Calculated properties

| formula | symmetry | system | functional | remark | result | expt. |
|---|---|---|---|---|---|---|
| orthorhombic SrLuCo4Ge4 | Cmmm | - | DFT (PBEsol) | - | average volume per atom 15.7 Å3/atom | - |
| B2 MnZn | Pm-3m | - | DFT (PBEsol) | - | average volume per atom 12.7 Å3/atom | volume = 14.47 Å³/atom (diffraction) |
| BaSrPBr | R3m | - | PET-OMAD-S (machine-learned potential) | without LO-TO splitting | maximum zone-center phonon frequency (no LO-TO splitting) 237 cm^-1 | - |
| cubic NbC | - | +5.4% shear strain between [110] and [001] | BLYP | - | average DOS within approximately ±0.2 eV of the Fermi level 0.400 states/eV per atom; Fermi velocity averaged over the Fermi surface 7.390 10⁵ m/s; elastic strain energy 17.21 meV atom⁻¹; shear stress 8.814 GPa | - |
| rhombohedral Pb3Sb2S4Te2 | R-3m | - | r²SCAN+rVV10 | - | E_f -0.49 eV atom⁻¹ | - |
| orthorhombic LaSc3 | Cmmm | - | HSE06 hybrid DFT | doubtful | Fermi velocity averaged over the Fermi surface 2.131 10⁵ m/s | - |
| HfAuAg2 | I4/mmm | - | DFT-LDA | - | average DOS within approximately ±0.2 eV of the Fermi level 0.527 states/eV per atom; Fermi velocity averaged over the Fermi surface 4.715 10⁵ m/s | - |
| orthorhombic Ga2In4N3As3 | Pmm2 | - | HSE06 hybrid DFT | - | average volume per atom 19.5 Å3/atom | - |
| orthorhombic Cd2HgMgTe4 | Pmm2 | - | r2SCAN meta-GGA | - | lowest optical phonon frequency at Γ (imaginary shown as negative) 23.61 cm^-1 | - |
| BeHgZn2S4 | I-42m | - | r2SCAN meta-GGA | - | mass density 5.015 g/cm³; average nearest-neighbor distance 2.228 Å; a-axis length 5.438 Å; cell parameter along the c axis 10.49 Å; mean bond length between the Be site and its 4 nearest neighbours 2.119 Å | - |
| CaIr2O6 | P-31m | on the lattice of BaIr2O6 | vdW-DF2 | - | magnetic moment per atom 0.23 μB per atom | - |
| orthorhombic YCu4Ga | Cmmm | - | DFT (PBEsol) | - | lowest optical phonon frequency at Γ (imaginary shown as negative) 92.60 cm^-1; electron-phonon coupling constant λ 0.340; electron mean free path (EMFP) at room temperature 8.954 nm | - |
| trigonal MgZn2O3 | P3m1 | +3% biaxial strain in the (0001) plane | DFT-LDA | - | computed band-gap energy 1.25 eV | MgZn2O3 (alloy, P63mc): band gap = 3.99 eV (film, optical transmission) |
| tetragonal Li2InGaSe4 | I-4 | at 6 GPa | SCAN+rVV10 | - | computed minimum direct energy gap 2.681 eV | - |
| hexagonal Ti4GaSnN2 | P-6m2 | - | DFT (PBEsol) | - | lowest optical phonon frequency at Γ (imaginary shown as negative) 78.87 cm^-1; phonon resistivity ρph perpendicular to c at room temperature 19.77 micro-ohm cm; ρc (phonon-limited, 300 K) 45.55 micro-ohm cm; electron-phonon coupling constant λ 0.328; electron mean free path (EMFP) at room temperature 6.718 nm | - |
| MnP-type PdSi | - | -2.4% uniaxial strain along [001] | DFT (PBEsol) | without LO-TO splitting | maximum zone-center phonon frequency (no LO-TO splitting) 384 cm^-1 | - |
| TaMnIrAl | F-43m | -0.75% uniaxial strain along [111] | MACE-MPA-0 (machine-learned potential) | - | lowest optical phonon frequency at Γ (imaginary shown as negative) 153.0 cm^-1 | - |
| rhombohedral GaAl3BAs5 | R3m | -0.75% biaxial strain in the (0001) plane | PET-OMat-S (machine-learned potential) | - | average volume per atom 21.4 Å3/atom | - |
| tetragonal CaAl2Te4 | P4/nbm | -1% biaxial strain in the (001) plane | TASK | - | computed minimum direct energy gap 2.821 eV | - |
| tetragonal AgCd2InSe4 | I-42m | - | DFT (PBEsol) | without LO-TO splitting | maximum zone-center phonon frequency (no LO-TO splitting) 203 cm^-1 | - |
| triclinic ordered Sr0.5Ca0.5Sb2 | P-1 | +1% biaxial strain in the (001) plane | mBEEF | - | average in-plane stress (σxx + σyy)/2 (tensile > 0) 0.571 GPa | - |
| hexagonal LaAuSb | P63mc | - | r2SCAN meta-GGA | - | E_f -1.04 eV atom⁻¹ | - |
| tetragonal CaSn2S3 | I4/mmm | - | HSE06 hybrid DFT | - | average volume per atom 24.2 Å3/atom | - |
| rhombohedral YAgOTe | R-3m | - | MACE-MPA-0 (machine-learned potential) | - | Hill-averaged shear modulus GH 27.06 GPa; Hill Young's modulus EH 71.45 GPa; c11 87.35 GPa; c12 47.61 GPa; c13 56.39 GPa; c33 106.6 GPa | - |